(11-20) Be2MgAs2 surface (P-3m1), 11.3 Å thick layer | LAK | electron affinity 3.54 eV
Janus SnSSe (P3m1), atomically thin sheet, N = 4 layers | optB88-vdW (remark: doubtful) | electron affinity 6.17 eV
BiSnSbSe4 (R3m), atomically thin sheet, N = 2 layers | r2SCAN+rVV10 (remark: doubtful) | electron affinity 5.07 eV
(100) AlGa2P3 surface (I-4m2), 3.9 Å thick layer | PBEsol | electron affinity 3.76 eV
α-SnSe, atomically thin sheet, N = 4 layers | rev-vdW-DF2 | electron affinity 3.87 eV; vs experimental value: SnSe (orthorhombic (GeS-type, Pnma)): electron affinity 4.03 eV ((100) face, photoemission plus optical absorption)
(110) V2MgO6 surface (C2/m), 9.6 Å thick layer | LDA | electron affinity 5.15 eV
GeBiScTe4, neutral Te vacancy (V_Te) (next to 3 Ge and 3 Sc) in a sheet, cell size N_atoms = 28 | PBEsol (remark: doubtful) | electron affinity 4.63 eV
In6As3SbP2 (P31m), (10-10) surface, 12.9 Å film | AM05 | electron affinity 3.85 eV
2H-WTe2 (P63/mmc), sheet, 2 layers | rev-vdW-DF2 | electron affinity 3.85 eV
HfSnO3 (R-3), atomically thin sheet, 1L | r²SCAN | electron affinity 1.89 eV
B4N3P (R-3m), atomically thin sheet, 1L | r²SCAN (remark: doubtful) | electron affinity 2.39 eV
(010) Ge4S2SeTe surface (Cm), 4.0 Å thick layer | PBEsol | electron affinity 3.99 eV
ordered Sn0.5Ge0.5S (Pmc21), atomically thin sheet, 1L | rev-vdW-DF2 (remark: doubtful) | electron affinity 3.71 eV
(0001) β-Si3N4 surface (P63/m), 7.3 Å thick layer | WC | electron affinity 3.94 eV; vs experimental value: Si3N4 (amorphous): electron affinity 2.1 eV
InGa5P6 (Cm), (010) surface, 11.7 Å film | PBEsol | electron affinity 4.37 eV
γ-GaSe (R3m), atomically thin sheet, 1L | PBE0@PBE | electron affinity 3.16 eV; vs experimental value: GaSe (phase not stated): electron affinity 3.35 eV
(100) ZnHg2SeTe2 surface (Imm2), 6.6 Å thick layer | PBEsol | electron affinity 4.23 eV
orthorhombic tridymite (SiO2) (C2221), (110) face, 4.4 Å thick layer | HSE06@PBE | electron affinity 2.41 eV; vs experimental value: SiO2 (amorphous): electron affinity 0.9 eV (298 K)
(100) ordered Ga0.8Al0.2P surface (I-4m2), 5.8 Å thick layer | PBE | electron affinity 4.96 eV
(110) zinc blende BP surface (F-43m), 11.3 Å thick layer | vdW-DF-C09 | electron affinity 5.25 eV
(001) AlSc2N3 surface (Immm), 18.5 Å thick layer | PBE | electron affinity 2.66 eV
(001) C surface (Ia-3), slab thickness 8.9 Å, H-passivated | r²SCAN | electron affinity 0.54 eV
LaLuO3, (11-20) film, about 8 Å thick (on the ordered crystal's own axes), with Y for the outermost La | vdW-DF-cx | electron affinity 2.11 eV
Mg2ZnO3 (Immm), (001) surface, 18.2 Å film | HSE06 | electron affinity 2.37 eV
(11-20) GaIn2N3 surface (P3m1), 6.8 Å thick layer | PBE | electron affinity 4.53 eV
Ge5C (Imm2), (100) surface, 3.8 Å film | RPBE | electron affinity 3.84 eV
HfO2, (100) slab, thickness ≈ 12 Å, S substituted for the outermost O | HSE06@PBE | electron affinity 4.45 eV
Sc3Al2N5 (C2/m), (110) surface, 11.6 Å film | r²SCAN | electron affinity 3.88 eV
Al2O3 (R-3), (11-20) surface, 4.8 Å film | r²SCAN | electron affinity 3.05 eV; vs experimental value: Al2O3 (phase not stated): electron affinity 1.35 eV
Ge5SiAsP5, neutral As-on-P antisite (site 3 of 5) in a sheet, 36-atom cell | PBE0@PBE (remark: doubtful) | electron affinity 3.45 eV
HfTiO4 (P21/m), (010) surface, 5.5 Å film | PBE | electron affinity 3.71 eV
(110) cubic KBH4 surface (F-43m), 11.9 Å thick layer | HSE06+D3(BJ) | electron affinity 1.01 eV